{"compound": "cubic BN", "system": "at 8 GPa", "measured": "BN (hexagonal (h-BN), P63/mmc): smallest direct gap 6.45 eV (film, doped, 300 K, photocurrent excitation spectroscopy)", "method": "non-SCC DFTB (tight binding)", "computed Eg (direct) [eV]": 9.183}
{"compound": "fluorite CeO2", "system": "+1% uniaxial strain along [111]", "measured": "unstrained CeO2 (cubic fluorite, Fm-3m): smallest direct gap 3.27 eV (powder, UV-vis absorption)", "method": "HSE06", "computed Eg (direct) [eV]": 3.731}
{"compound": "rock-salt BaTe", "space_group": "Fm-3m", "system": "at 3 GPa", "method": "PBE", "computed Eg (direct) [eV]": 1.707}
{"compound": "AlBN2", "space_group": "P-4m2, no. 115", "system": "-2% biaxial strain in the (110) plane", "method": "r²SCAN", "computed Eg (direct) [eV]": 3.449}
{"compound": "wurtzite ZnTe", "space_group": "P63mc, no. 186", "measured": "ZnTe (P63mc): band gap 2.3 eV (nanostructure, micro-photoluminescence of single nanowires at room temperature)", "method": "PW91", "computed Eg (direct) [eV]": 1.315}
{"compound": "c-BP", "measured": "BP (F-43m): smallest direct gap 4.25 eV (film, photo- and electroreflectance)", "method": "PBE0", "computed Eg (direct) [eV]": 5.097}
{"compound": "MgS", "space_group": "P63mc", "method": "PBEsol", "computed Eg (direct) [eV]": 3.325}
{"compound": "BiAgRb2Cl6", "space_group": "Fm-3m, no. 225", "method": "HSE06@PBE", "computed Eg (direct) [eV]": 3.908}
{"compound": "gamma-CuBr", "space_group": "F-43m", "measured": "band gap 3.08 eV", "method": "r²SCAN", "computed Eg (direct) [eV]": 0.894}
{"compound": "Zn2MgO3", "space_group": "I-4m2, no. 119", "system": "+4.5% uniaxial strain along [001], other dimensions held", "measured": "Zn2MgO3 (alloy, P63mc): band gap 3.99 eV (film, optical transmission)", "method": "GLLB-SC", "computed Eg (direct) [eV]": 3.313}
{"compound": "CuAu-ordered Ga2PAs", "space_group": "P-4m2", "measured": "GaP0.5As0.5 (alloy, F-43m): smallest direct gap 2.04 eV (polycrystal, 1e+17 carriers per cm³, 300 K, electroreflectance)", "method": "GW (G0W0@PBE)", "computed Eg (direct) [eV]": 1.658}
{"compound": "SiC", "space_group": "P3m1, no. 156", "system": "+2% uniaxial strain along [1-100]", "measured": "unstrained SiC (cubic, F-43m): smallest direct gap 6.0 eV (300 K)", "method": "GLLB-SC", "computed Eg (direct) [eV]": 2.724}